First-principles data

With HSE12s, we obtain for TiRhAg2Al8 in P422 a calculated band gap of 0.00 eV.
Calculations on Pb3S2Se in C2/c, no. 15 ((001) biaxial strain, ε∥ = -2.4%, ε⊥ = 0) with HISS+SOC yield a calculated band gap of 0.00 eV.
With SCAN+rVV10, we obtain for HfMoTe4 in P2, no. 3 a calculated band gap of 0.00 eV.
Calculations on Ta2NbSi in Ama2 (-0.5% biaxial strain in the (010) plane) with HSE03+SOC yield a calculated band gap of 0.00 eV.
With PBE0, we obtain for smithsonite (zinc carbonate) in R-3c, no. 167 (biaxially strained by -1% in the (11-20) plane) a calculated band gap of 6.59 eV.
Calculations on Hg3Zn3Se4Te2 in Cm (at 0.5 GPa) with B1WC yield a calculated band gap of 0.70 eV.
With AK13, we obtain for CdMnS2 in Pmm2, no. 25 (remark: not the ground state) a calculated band gap of 2.12 eV. In the lab, Mn0.5Cd0.5S (alloy) shows an optical gap of 2.24 eV (powder, direct-gap plot, (αhν)^2, diffuse reflectance Tauc plot).
Calculations on InAl5As3P3 in P3m1, no. 156 (biaxially strained by -2% in the (0001) plane) with r2SCAN+D3(BJ) yield a calculated band gap of 0.66 eV.
Calculations on NbAsP in C2/m, no. 12 (shear strain of +3.6% between the [001] and [010] directions) with AM05 yield a calculated band gap of 0.00 eV.
Calculations on LuNbO4 in P2/c with DD-RSH-CAM yield a calculated band gap of 6.17 eV.
Calculations on ZrAuIn in F-43m, no. 216 (in the unit cell of TiAuIn) with HSE06 yield a calculated band gap of 0.76 eV.
With GFN1-xTB (tight binding), we obtain for B3NP2 in Imm2, no. 44 (uniaxial [001] strain of +2.4%) a calculated band gap of 1.93 eV.
With r2SCAN+rVV10, we obtain for TiSn2Se6 in C2/m, no. 12 (uniaxial [010] strain of -2.4%) a calculated band gap of 0.00 eV.
With r2SCAN, we obtain for Ca4Au2AsP in P2/m a calculated band gap of 0.27 eV.
With WC, we obtain for Na2InBiI6 in R3, no. 146 a calculated band gap of 1.70 eV.
Calculations on zirconium disulfide (ZrS2) in R-3m, no. 166 (biaxially strained by -1.5% in the (0001) plane) with r2SCAN0 yield a calculated band gap of 2.44 eV. Experiment gives unstrained ZrS2 (phase not stated) a band gap of 1.68 eV (indirect).
Calculations on Ba2SrO3 in Cmcm, no. 63 with HSE06 yield a calculated band gap of 4.01 eV.
Calculations on MgY3O in Pm-3m, no. 221 (in the unit cell of MgLa3O) with PBEsol yield a calculated band gap of 0.00 eV.
Calculations on CdHg3TeSe3 in Cm with LDA yield a calculated band gap of 0.00 eV.
Calculations on HfTa2W3 in Cmm2, no. 35 (in the unit cell of TiTa2W3) with HSE06 yield a calculated band gap of 0.00 eV.
Calculations on zinc-blende InSb in F-43m with HSE06 yield a calculated band gap of 0.25 eV. In the lab, it shows a band gap of 0.18 eV (sphalerite, at Γ).
Calculations on V6GaSb in Pm-3 with HSE06 yield a calculated band gap of 0.00 eV.
Calculations on K3RbAg2Sb2 in Pm, no. 6 with HSE06 yield a calculated band gap of 1.67 eV.
With LDA, we obtain for gallium(II) sulfide (GaS) in R-3m, no. 166 a calculated band gap of 1.34 eV. When GaS (3-layer polytype, R-3m) is measured, the band gap is 2.55 eV (film, room-temperature photoluminescence).
Calculations on YSc2AlN4 in R-3m (-1.6% biaxial strain in the (10-10) plane) with r2SCAN yield a calculated band gap of 0.48 eV.
Calculations on Ti2CrN in P-3m1, no. 164 with HSE06 yield a calculated band gap of 0.00 eV.
With HSE12+SOC, we obtain for Nb2WCN2 in Amm2 (+1.5% shear strain between [010] and [001]) a calculated band gap of 0.00 eV.
With HSE06, we obtain for Fr2MoCuI6 in Fm-3m, no. 225 (remark: not the ground state) a calculated band gap of 1.43 eV.
Calculations on SrBe2P2 in I4/mmm, no. 139 with LDA yield a calculated band gap of 0.60 eV.
With r2SCAN+D4, we obtain for Ba2SeH2 in P-3m1 (at 8 GPa) a calculated band gap of 2.15 eV.
With HSEsol, we obtain for SrMgAg2Si2 in P-3m1, no. 164 a calculated band gap of 0.00 eV.
Calculations on MgAg2SnS4 in P-42m, no. 111 with HSE06 yield a calculated band gap of 1.66 eV.